Within hybrid DFT (HSE06), Cr7V (I4/mmm) (at 6 GPa) is found to have an average volume per atom of 11.1 Å3/atom. GaInNAs (Pmm2) was studied in DFT (PBEsol), where its average volume per atom equals 18.7 Å3/atom. WIn2Br6 (Fm-3m) was studied in MACE-MPA-0 (machine-learned potential), where its average volume per atom equals 32.2 Å3/atom. Within DFT (PBEsol), Sc4Ca2BaO9 (R-3m) is found to have an average volume per atom of 13.7 Å3/atom. Ir2USi2 (I4/mmm) was studied in DFT (r2SCAN), where its average volume per atom equals 16.5 Å3/atom. In experiments on Ir2USi2 (P4/nmm), the volume is 16.25 Å³/atom (diffraction). Within DFT (PBEsol), Cu2ScO4 (I4_1/a) is found to have an average volume per atom of 9.7 Å3/atom. Within PET-MAD-S 1.6 (machine-learned potential), PbGa5Sr5 (P-6m2) is found to have an average volume per atom of 27.9 Å3/atom. Within DFT (r2SCAN), CoZr2Si2 (C2/m) (+0.75% uniaxial strain along [001]) is found to have an average volume per atom of 16.0 Å3/atom. La2MgSrO5 (Immm) was studied in PBEsol+D3, where its average volume per atom equals 14.7 Å3/atom. Mg3Be2Se2Te3 (R3m) (+2% biaxial strain in the (0001) plane) was studied in SCAN+rVV10, where its average volume per atom equals 26.8 Å3/atom. Ni4VZr2Si4 (Imm2) was studied in MACE-MPA-0 (machine-learned potential), where its average volume per atom equals 13.7 Å3/atom. BaSrHgPb (F-43m) was studied in BEEF-vdW, where its average volume per atom equals 37.5 Å3/atom. W3VNb2 (P4/mmm) was studied in DFT (r2SCAN), where its average volume per atom equals 16.0 Å3/atom. Within vdW-DF2, BiLiS (P2_1/m) is found to have an average volume per atom of 27.5 Å3/atom. Within DFT (PBEsol), In8PdCe2 (P4/mmm) (+3% uniaxial strain along [100]) is found to have an average volume per atom of 24.0 Å3/atom. GaKS2 (C2) was studied in DFT (PBEsol), where its average volume per atom equals 30.0 Å3/atom.